layered Li2MnO3 | r²SCAN+rVV10 | largest local moment 2.47 μB | spontaneous magnetization 0.00 T | energy of the lowest non-ferromagnetic order relative to the ferromagnetic state -1 meV per magnetic atom [lab value: ordered moment 2.345 μB (for Mn, 6 K, neutron powder diffraction)]